Computed values

MACE-MPA-0 (machine-learned potential) gives mercury on the gallium site (Hg(Ga)) (site 2 of 4) in trigonal Ga4B2P5Sb (P3m1, #156) (1 in 16) an energy of substitution of 1.96 eV.
r2SCAN meta-GGA gives the orthorhombic Sn4Pd (001) surface (Ccce, #68) (13.1 Å film) (remark: doubtful: it includes the strain energy of another functional's geometry) a γ_surf of 0.65 J m-2.
In experiments on Ag (Fm-3m), the mean surface energy is 1.14 J/m². PBE+D3(BJ) gives the dhcp silver (0001) surface (16.4 Å film) (remark: doubtful: it includes the strain energy of another functional's geometry) a γ_surf of 1.37 J m-2.
DFT (PBE) predicts that the NiAs-type chromium monotelluride (11-20) surface (4.1 Å film) has a near-Fermi-level density of states (DOS, window half-width ≈ 0.4 eV) of 0.704 states/eV per atom, a spin polarization near EF of 84.18 % and a largest local magnetic moment (spin contribution) of 3.470 μB.
DFT (PBE) predicts that S substituting for O (site 1 of 3) in HfTi3O8 (C222) (1 in 24) has a calculated max. energy gap near EF of 1.393 eV and a calculated ε(lowest unoccupied) − ε(highest occupied) of 1.393 eV.
DFT (PBEsol) gives a neutral niobium vacancy (V(Nb)) (site 2 of 2) in rhombohedral Nb3ZrC4 (R-3m, #166) (32-atom cell) a mean outward relaxation of the nearest neighbours around the defect of 0.035 angstrom and a maximum atomic displacement in the host lattice of 0.064 angstrom.
DFT (PBE) predicts that gallium on the tin site (Ga(Sn)) in a sheet of SnZrS4 (16.7% Ga) has a vacuum work function of 6.71 eV.
DFT (PBEsol) gives Se substituting for I in a sheet of Sb2S2BrI (25% Se) (remark: doubtful) a CBM depth below vacuum of 5.40 eV.
DFT (PBEsol) predicts that the hexagonal indium (10-10) surface (P6_3/mmc, #194) (8.7 Å film) has an average nearest-neighbour interatomic distance of 3.230 angstrom, an extent of the slab's atomic coordinates along the surface normal of 6.814 angstrom and a shortest interatomic distance d_min of 3.201 angstrom.
r2SCAN meta-GGA gives a neutral tantalum vacancy (V(Ta)) in rhombohedral TaZrC2 (R-3m, #166) (28-atom cell) a mean outward relaxation of the nearest neighbours around the defect of 0.122 angstrom and a maximum atomic displacement in the host lattice of 0.131 angstrom.
r2SCAN meta-GGA gives KO3Cl phase II (R3m) a highest zone-center phonon frequency of the computed cell of 970.9 cm⁻¹.
DFT (PBE) predicts that the (101) surface of TiSb2 (I4/mcm) (8.8 Å film) has an average nearest-neighbour interatomic distance of 2.803 angstrom, an extent of the slab's atomic coordinates along the surface normal of 7.290 angstrom and a shortest interatomic distance d_min of 2.773 angstrom.
DFT (PBEsol) gives trigonal LuYLa2O6 (P3m1, #156) a cell length a of 3.764 angstrom and a lattice parameter c of 11.78 angstrom.
TPSS gives monoclinic In2GeSiO7 (Cm, #8) (remark: doubtful: it includes the strain energy of another functional's geometry) an E_f of -2.00 eV atom⁻¹.
SevenNet-0 (machine-learned potential) predicts that monoclinic Ga2InSb3 (Cm, #8) has a min. optical phonon freq. at Γ (imag. as negative) of 48.55 cm⁻¹.
rSCAN gives ZrWN2 (P-6) a near-Fermi-level density of states (DOS, window half-width ≈ 0.4 eV) of 0.155 states/eV per atom.
DFT (PBE) gives the (111) surface of L12 La3In (Pm-3m) (11.7 Å film) a vacuum work function of 3.05 eV.
PET-OMat-S (machine-learned potential) predicts that FeCoNi4B6 (Cm) has a K0 of 267 GPa.
DFT-LDA predicts that orthorhombic ordered Mg0.5Zn0.5F2 (Cmmm, #65) has a cell length a of 6.474 angstrom, a cell length b of 6.506 angstrom, a lattice parameter c of 3.048 angstrom, a density ρ of 4.285 g/cm3, an average nearest-neighbour interatomic distance of 1.965 angstrom and a shortest interatomic distance d_min of 1.953 angstrom.
PET-OMAD-S (machine-learned potential) gives the (11-20) surface of CsKPtCl3Br3 (R3m) (11.2 Å film) a γ_surf of 0.08 J m-2.
DFT (PBE) gives the tetragonal Ni4HfAs2 (001) surface (P4_2/mnm, #136) (9.4 Å film) a near-Fermi-level density of states (DOS, window half-width ≈ 0.2 eV) of 0.814 states/eV per atom.
DFT (PBEsol) gives a neutral copper vacancy (V(Cu)) in rhombohedral AlCu2Co (R-3m, #166) (36-atom cell) a mean outward relaxation of the nearest neighbours around the defect of -0.025 angstrom and a maximum atomic displacement in the host lattice of 0.045 angstrom.
DFT-LDA predicts that a two-dimensional structure of trigonal ordered In0.5Ga0.5Se (P-3m1, #164) (1 layer) (remark: doubtful) has a CBM depth below vacuum of 4.79 eV.
PBEsol+D3(BJ) predicts that Hf2S3Se (Cm) (remark: without LO-TO splitting) has a highest optical phonon frequency at Γ of 327 cm⁻¹.
DFT (PBEsol) predicts that sulfur on the phosphorus site (S(P)) (site 3 of 6) in trigonal Nb4CP3 (P3m1, #156) (16.7% S) has a near-Fermi-level density of states (DOS, window half-width ≈ 0.4 eV) of 0.503 states/eV per atom.
MACE-MPA-0 (machine-learned potential) predicts that orthorhombic CoMoTi (Ima2, #46) has a K0 of 192 GPa.
WC predicts that the (001) surface of MoFe2B4 (Immm) (12.5 Å film) has a calculated E_gap of 0.00 eV.
r2SCAN meta-GGA gives cubic ordered AlSb0.75As0.25 (P-43m, #215) a me* of 0.18 m_0.
Experiment gives bulk HfO2 (monoclinic, P21/c) a smallest direct gap of 5.61 eV (powder, 300 K, diffuse reflectance). HSE06@PBE gives the (100) surface of HfO2 (P42/nmc) (7.1 Å film) a calculated direct band gap of 5.492 eV.
PBE+D3(BJ) gives the orthorhombic AlGa2As3 (010) surface (Imm2, #44) (6.0 Å film) (remark: doubtful: it includes the strain energy of another functional's geometry) a γ_surf of 0.83 J m-2.
DFT (PBEsol) gives orthorhombic AlGaZnO4 (Imma, #74) a density ρ of 5.401 g/cm3, an average nearest-neighbour interatomic distance of 1.937 angstrom, a cell length a of 5.772 angstrom, a cell length b of 5.847 angstrom, a lattice parameter c of 8.238 angstrom and a mean nearest-neighbour (NN) distance of gallium for a coordination number of 6 of 1.988 angstrom.
As measured, SnTe (Fm-3m) has a bulk modulus of 43.5 GPa (cubic, 300 K). DFT-LDA gives rock-salt SnTe (Fm-3m) a K0 of 52 GPa.